At the DFT (PBEsol) level, Sr2CuGa3 (P-6m2) shows a V/N of 23.9 Å³ per atom.
At the PET-OMAD-S (machine-learned potential) level, the cesium potassium silver antimonide Cs3K2AgSb2 (No. 166) (-1.5% biaxial strain in the (0001) plane) shows a V/N of 38.9 Å³ per atom.
According to SevenNet-0 (machine-learned potential), the tantalum titanium niobium silicide TaTiNb4Si4 (No. 83) has a V/N of 15.9 Å³ per atom.
At the r2SCAN+SOC level, the calcium silver boride CaAg3B (No. 187) shows a V/N of 18.4 Å³ per atom.
At the DFT (PBEsol) level, tin(IV) oxide (SnO2) (No. 62) shows a V/N of 11.7 Å³ per atom. Measurements on SnO2 (P42/mnm) find a volume of 11.91 Å³/atom (diffraction).
According to SCAN+rVV10, HfTaSe2Te2 (No. 164) has a V/N of 25.9 Å³ per atom.
At the hybrid DFT (HSE06) level, the lanthanum iron aluminum oxide La2FeAlO6 (No. 87) (remark: not the ground state) shows a V/N of 11.4 Å³ per atom.
At the r2SCAN+SOC level, Au3Ag (Pmm2) (at 4.5 GPa) shows a V/N of 16.8 Å³ per atom.
At the DFT (PBEsol) level, the Ca-Zr-Bi compound CaZrBi2 (No. 12) shows a V/N of 28.9 Å³ per atom.
At the BEEF-vdW level, KSO4 (No. 2) shows a V/N of 16.3 Å³ per atom. Experimentally, KSO4 (P-1) has a volume of 14.60 Å³/atom (diffraction).
According to DFT (PBEsol), tetragonal SiS2 (I-42d) has a V/N of 21.7 Å³ per atom. Experiment gives it a volume of 21.34 Å³/atom (diffraction).
At the TPSS level, NaTl2NbSe4 (I-42m) shows a V/N of 29.6 Å³ per atom.
At the DFT (PBEsol) level, MgPbPAs (No. 24) shows a V/N of 27.5 Å³ per atom.
According to PBE0, the cesium yttrium ruthenium hydride CsYRuH6 (No. 216) has a V/N of 12.7 Å³ per atom.
At the PET-OMAD-S (machine-learned potential) level, the mercury zinc sulfide HgZnS2 (No. 156) shows a V/N of 22.1 Å³ per atom.
At the MEAM (force field) level, A15 V3Pt (-1.5% uniaxial strain along [110]) shows a V/N of 14.0 Å³ per atom. Experimentally, unstrained V3Pt (Pm-3n) has a volume of 13.95 Å³/atom (diffraction).